DFT results

formula & symmetry & theory & average volume per atom [Å³ per atom] & experimental value \\
\hline
Cd2Ge2AsP3 & #5 & r2SCAN+rVV10 & 22.9 & - \\
Tl3FeCl5 & #140 & r2SCAN & 28.5 & volume = 28.89 Å³/atom (diffraction) \\